First-principles data

| crystal | symmetry | system | functional | result | lab value |
|---|---|---|---|---|---|
| Cd3 Cu2 I18 Mg5 | P321 | - | HSE06 | calculated least direct gap 2.45 eV | - |
| Ca2 Fe2 N3 | C2/m | - | HSE06 | calculated least direct gap 1.59 eV | - |
| P3 Pd2 S1 | Pbcn | (100) facet | r2SCAN+rVV10 | surface energy 0.3 J/m² | - |
| Mo3Tc2Si3 | I4/m | spin-orbit: if heavy | r2SCAN with the coupling to phonons | Sommerfeld coefficient γ in r2SCAN, with any correction for spin-orbit coupling 33.79 mJ/(mol K²) | - |
| monoclinic gallium sesquisulfide | - | - | r2SCAN+rVV10 | volume 21 Å³ per atom | volume = 21.34 Å³/atom (294 K, diffraction) |
| zinc(II) selenide (ZnSe) | Fm-3m | - | r²SCAN | bulk modulus 81 GPa | ZnSe (F-43m): bulk modulus = 62.4 GPa |
| Mg3GeTe | P3m1 | - | r2SCAN+rVV10 | calculated band gap 0.7 eV | - |
| NaNbO3 | Pmc21 | - | r²SCAN | largest coupling of a longitudinal thickness vibration 43.0 %; largest longitudinal piezoelectric strain coefficient 72.1 pC/N; largest longitudinal piezoelectric stress coefficient 6.17 C/m²; largest transverse coefficient e31,f of a clamped film 5.53 C/m²; largest longitudinal piezoelectric voltage coefficient 84.7 mV m/N; largest harvesting figure e31,f²/ε 39.8 GPa | - |
| S5 Sc2 Zr1 | C2/m | - | r2SCAN, at 300 K with vibrations | volume at 300 K with vibrations by r2SCAN 22.85 Å³ per atom | - |
| B1 Ge1 O3 | R-3 | - | HSE06 | calculated least direct gap 5.42 eV; calculated band gap with spin-orbit coupling 4.88 eV; density 4.39 g/cm³; energy above competing phases 140 meV/atom | - |
| Ga2 Mg1 N2 | R-3m | - | r²SCAN | formation energy -0.7 eV per atom | - |
| cadmium selenide (CdSe) | Pm-3n | - | r²SCAN | volume 36 Å³ per atom | CdSe (P63mc): volume = 28.05 Å³/atom (diffraction) |
| Pb1 Te3 | P4/mmm | (114) facet | r2SCAN+rVV10 | work function 4.7 eV | - |
| Na2 S3 Sc1 Se1 Y1 | R3m | - | r²SCAN | calculated band gap 2.0 eV | - |
| La1 Mg11 Zn1 | C2/m | - | r²SCAN | magnetic moment 0.0 μB per atom | - |
| CsCl-type TaMo | - | - | r²SCAN | shear modulus 81 GPa; Young's modulus 218 GPa | - |
| Al2WCN2 | P3m1 | - | GGA-PBEsol | calculated band gap 0.0 eV | - |
| PbHgS | P21/m | temperature: 600, bands: hse06 | Boltzmann transport with scattering in proportion to the density of states (r2SCAN's bands fitted to HSE06's, with spin-orbit coupling) | Seebeck coefficient without doping at 600 K, with scattering in proportion to the density of states -18 μV/K | - |
| lead hexaselenohypodiphosphate (Pb2P2Se6) | R-3 | temperature: 600, bands: hse06, carriers: holes, doping: 19 | AMSET without the carriers' screening of phonons (r2SCAN's bands fitted to HSE06's, with spin-orbit coupling) | Seebeck coefficient with 10¹⁹ holes per cm³ at 600 K by AMSET 495 μV/K; peak power factor with holes at 600 K by AMSET 8.8 μW/(cm K²); peak power factor with holes at 600 K by AMSET along the best axis 12.7 μW/(cm K²); ratio of the best axis's peak power factor with holes at 600 K by AMSET to the worst axis's at that doping 12.4; peak figure of merit with holes at 600 K for an assumed lattice 0.41 | - |
| Mo3 S16 Te6 W8 | P321 | - | r2SCAN with independent particles and HSE06's gap, where absorption reaches 1 per μm | photon energy at which absorption reaches 1 per μm 1.38 eV | - |
| Ba1 Ni1 O2 | Cmcm | - | r2SCAN+U | formation energy -2.0 eV per atom | - |
| Be3As2Se2 | I41/amd | - | r²SCAN | density 4.42 g/cm³; energy above competing phases 29 meV/atom; cohesive energy 3.78 eV/atom | - |
| copper titanate (CuTiO3) | P-1 | - | r2SCAN+U | magnetic moment 0.0 μB per atom | - |
| As4 Ga2 Hg1 Si1 | I-42m | temperature: 300, grain: 50 | Boltzmann equation in PET-MAD, on a structure that the potential relaxed and DFT didn't | mean lattice thermal conductivity in grains of 50 nm at 300 K by the Boltzmann equation in a learned potential 3.36 W/(m K) | - |